Simulation summary

Crystal  Space group  System  expt.  Functional  Remark  Result
Ru4Zn2GaGe  P4/mmm  neutral Zn vacancy (site 1 of 2), 32-atom cell  -  HSE06  -  DOS near EF (about ±0.4 eV) 0.873 states/eV per atom
monoclinic intermetallic Co2Pt2Ni7  C2/m, monoclinic  -  -  PBEsol  -  formation energy from the elements -0.03 eV atom⁻¹
Fr2CdSe2  Ibam  neutral Cd vacancy, 30-atom cell, from the pure elements  -  r2SCAN+D3(BJ)-ATM  doubtful: it includes the strain energy of another functional's geometry  formation enthalpy 3.61 eV
tetragonal hafnium titanium nitride Hf6TiN7  I4/mmm, tetragonal  -  -  MS1  -  DOS near EF (about ±0.4 eV) 0.325 states/eV per atom
orthorhombic Ag1 S1 Se2 Sr1 Y1  Cmcm, orthorhombic  (110)-oriented surface, slab thickness = 7.8 Å  -  PBEsol  -  calculated direct gap Eg,dir 1.898 eV
rhombohedral GaS (gallium monosulfide)  R-3m, rhombohedral  substitutional Al impurity at the Ga site (Al_Ga), 25% Al-doped  GaS (3-layer polytype, R-3m): band gap 2.55 eV (film, room-temperature photoluminescence)  r2SCAN+D3(BJ)  -  calculated maximum bandgap in the neighbourhood of the Fermi energy 1.784 eV; calculated E_LUMO − E_HOMO 1.784 eV
NiCuAl  I4mm  (110) surface, 6.2 Å film  -  r2SCAN  -  DOS near EF (about ±0.2 eV) 0.404 states/eV per atom
cubic francium thallium rhodium fluoride Fr2TlRhF6  Fm-3m, cubic  (110)-oriented surface, slab thickness = 13.1 Å  -  TM  doubtful: it includes the strain energy of another functional's geometry  surface energy per unit area 0.33 J/m2
scheelite-type ScVO4  I41/a  -  ScVO4 (I41/amd): optical gap 3.49 eV (77 K, lowest band of the luminescence excitation spectrum)  HSE06  -  calculated direct gap Eg,dir 4.117 eV
tetragonal neodymium iron silicide NdFe2Si2  I4/mmm, tetragonal  -  -  PBEsol  -  cell parameter a 3.961 angstrom; cell length c 9.459 angstrom; ρ_calc 6.985 g cm⁻³; ⟨dNN⟩ 2.420 angstrom; closest atom–atom distance 2.255 angstrom
V2O5  C2/m  sheet, 2 layers  V2O5 (Pmmn): electron affinity 6.46 eV  r2SCAN  -  CBM depth below vacuum 6.77 eV
hexagonal magnesium cadmium zinc selenide MgCdZnSe3  P63mc, hexagonal  -  -  HSE06  -  me* 0.14 m₀
Fr3FeF6  Fm-3m  (110) surface, 10.1 Å film  -  r2SCAN+rVV10  -  CBM depth below vacuum 3.23 eV
triclinic intermetallic CaPdZn11  P-1, triclinic  -  -  PBEsol  -  DOS near EF (about ±0.4 eV) 0.325 states/eV per atom
In5NP2As2  Cm  (010) surface, 8.2 Å film  -  BEEF-vdW  doubtful: it includes the strain energy of another functional's geometry  surface energy per unit area 0.53 J/m2
cubic intermetallic WRh3  Pm-3m, cubic  -  -  r2SCAN  -  DOS near EF (about ±0.2 eV) 0.680 states/eV per atom; avg. Fermi velocity vF 4.067 10⁵ m/s